First-principles data

At the optPBE-vdW level, In4TeSe2S in Cm shows a volume of 32.3 Å³/atom. According to GFN1-xTB (tight binding), B1 silver(I) chloride (uniaxial strain ε = -0.8% along [111]) has a volume of 21.7 Å³/atom. As measured, unstrained AgCl (Fm-3m) has a volume of 21.33 Å³/atom (diffraction). According to MACE-MPA-0 (machine-learned potential), Rb2SrMgBi2 in P-4m2 has a volume of 41.5 Å³/atom. According to MACE-MPA-0 (machine-learned potential), BaCaAg2Sn2 in Imm2 has a volume of 28.2 Å³/atom. According to HSE06, Fe2Pd4CuPt in Cmmm (at 16 GPa) has a volume of 13.2 Å³/atom. At the vdW-DF level, Y2Ru4Ge2AsP in Amm2 shows a volume of 18.2 Å³/atom. At the r²SCAN level, AgPbTeF in P4/nmm (under 1.5 GPa) shows a volume of 22.1 Å³/atom. According to vdW-DF2, MoC (molybdenum monocarbide) in Cmcm has a volume of 12.5 Å³/atom. At the CHGNet 0.3.0+D3(BJ) (machine-learned potential) level, MgBeGe2P4 in I-4 (-2.4% isotropic strain within the (001) plane) shows a volume of 19.1 Å³/atom. According to MACE-MPA-0 (machine-learned potential), WCo2Ga in P4/mmm has a volume of 12.4 Å³/atom. According to PET-MAD-S 1.6+D3(BJ) (machine-learned potential), CdSiN2 in I-42d (-1.2% biaxial strain in the (001) plane) has a volume of 11.5 Å³/atom. At the PBEsol level, AuTe2S in Cm shows a volume of 24.9 Å³/atom. According to SevenNet-l3i5 (machine-learned potential), HfSi in P63/mmc has a volume of 24.2 Å³/atom. In experiments on HfSi (Pnma), the volume is 16.97 Å³/atom (diffraction). According to mBEEF, Mg5ZnO6 in P-4m2 has a volume of 14.4 Å³/atom. According to PET-OMat-S (machine-learned potential), CrB-type NbB in Cmcm has a volume of 11.6 Å³/atom. Experiment gives it a volume of 11.39 Å³/atom (diffraction). According to optB86b-vdW, WCr2 in Fd-3m has a volume of 12.8 Å³/atom.